Simulation summary

formula  space group  system  theory  remark  result  measured
KAs4O6Br  P6/mmm  -  PBEsol  -  frequency of the lowest Γ-point optical mode (negative values denote imaginary frequencies) 26.32 cm-1  -
anatase TiO2  I41/amd  at 5 GPa  PBE  -  theoretical minimum direct energy gap 2.455 eV  TiO2 (anatase, I41/amd) at ambient pressure: smallest direct gap = 3.98 eV (experiment quoted from earlier work)
calcite CaCO3  R-3c  +1.5% uniaxial strain along [0001]  PBEsol  -  length of lattice vector a 4.987 Å; unit cell dimension c 17.11 Å; density 2.706 g cm⁻³; average nearest-neighbor distance 1.507 Å; minimum first-shell distance around O 1.295 Å; maximum first-shell bond length around oxygen 1.295 Å  unstrained CaCO3 (calcite, R-3c): density = 2.71 g/cm³ (298 K); unstrained CaCO3 (trigonal, R-3c): a = 4.99, c = 17.002 Å
2H-LiNbS2  -  at a pressure of 6 GPa  PBEsol  without LO-TO splitting  highest-frequency Γ mode without LO–TO splitting 512 cm-1  -
TiAl2  No. 63  -  PBEsol  -  length of lattice vector a 3.939 Å; length of lattice vector b 12.83 Å; unit cell dimension c 3.760 Å; density 3.560 g cm⁻³; average nearest-neighbor distance 2.723 Å  TiAl2 (I41/amd): density = 3.512 g/cm³ (X-ray density)
SnSi3  No. 160  constrained to the GeSi3 lattice  PBEsol  -  average nearest-neighbor distance 2.319 Å; average distance from the Sn site to its 4 nearest neighbors 2.450 Å  -
CdCSe3  No. 167  -  PBEsol  without LO-TO splitting  highest-frequency Γ mode without LO–TO splitting 782 cm-1  -
Pb2CdSTe2  No. 164  -  PBEsol  doubtful: the gap is so narrow that the bands may be inverted  harmonic mean of the directional hole effective masses 0.455 m0  -
CaTl  Pm-3m  on the lattice of CaHg  rSCAN  doubtful  average electron speed at the Fermi level 10.53 10⁵ m/s  -
Sc3InC  Pm-3m  on the lattice of Ti3InC  rev-vdW-DF2  -  B0 213 GPa  -
marcasite-type FeSe2  -  -  PBEsol  -  maximum first-shell bond length around iron 2.344 Å  -
SrMg2Sb2  No. 12  -  PBEsol  -  V/N 30 A^3/atom  SrMg2Sb2 (P-3m1): volume = 29.96 Å³/atom (diffraction)